First-principles data

Calculations on tetragonal gallium phosphate (GaPO4) (I4_1/a) (pressurized to 6 GPa) with PBEsol yield a volume of 10 Å^3/atom. When GaPO4 (P3121) at ambient pressure is measured, the volume is 12.74 Å³/atom (293 K, diffraction).
With rigid-ion Morse (force field), we obtain for triclinic CaGe2O5 (P-1) ((001) biaxial strain, ε = -0.75%) (remark: doubtful) a volume of 12 Å^3/atom. In the lab, unstrained CaGe2O5 (P-1) shows a volume of 11.35 Å³/atom (diffraction).
With SevenNet-0 (machine-learned potential), we obtain for Al2SSe2 (I41md) (-2.4% uniaxial strain along [110]) a volume of 28 Å^3/atom.
Calculations on monoclinic Cr3Hf2Ta3C8 (P2/m) with MACE-MPA-0 (machine-learned potential) yield a volume of 10 Å^3/atom.
Calculations on tetragonal SrCaPt4Sb4 (P4mm) ((001) biaxial strain, ε = +3%) with r2SCAN yield a volume of 24 Å^3/atom.
With r2SCAN, we obtain for stannite Cu2HgSnTe4 ((100) biaxial strain, ε = -1.5%) a volume of 30 Å^3/atom.
Calculations on cubic potassium hexachlorostannate (uniaxial strain ε = -1.5% along [110]) with PBEsol yield a volume of 27 Å^3/atom. In experiments on unstrained K2SnCl6 (Fm-3m), the volume is 27.45 Å³/atom (diffraction).
With rev-vdW-DF2, we obtain for hexagonal GaBN2 (P-6m2) (pressurized to 2 GPa) a volume of 12 Å^3/atom.
Calculations on CoCu2Al4 (C2/m) (+1% biaxial strain in the (001) plane) with HSE06 yield a volume of 14 Å^3/atom.
Calculations on tetragonal La2Pd4Al3Si (P-4m2) with PBEsol yield a volume of 19 Å^3/atom.
With r2SCAN, we obtain for rhombohedral Ag3Cu2NiIn2 (R3m) (pressurized to 20 GPa) a volume of 14 Å^3/atom.
With PBEsol, we obtain for rhombohedral TiSiC2 (R3m) (R3m-type order, 50% pairs of dissimilar atoms) a volume of 12 Å^3/atom.
With PBEsol, we obtain for monoclinic RbKCu4Cl4I2 (Pm) ((100) biaxial strain, ε = +4.5%) a volume of 26 Å^3/atom.
With PBEsol, we obtain for Eu3HgSTe3 (R3m) a volume of 29 Å^3/atom.
Calculations on orthorhombic Mn2Al3Ga3 (C222) with PET-OMat-S (machine-learned potential) yield a volume of 14 Å^3/atom.
With SevenNet-l3i5+D3(BJ) (machine-learned potential), we obtain for orthorhombic CuNiSbS3 (P2_12_12_1) ((001) biaxial strain, ε = +1%) (remark: doubtful: it relaxed to a cell whose proportions differ from the given one's by over 8%) a volume of 18 Å^3/atom.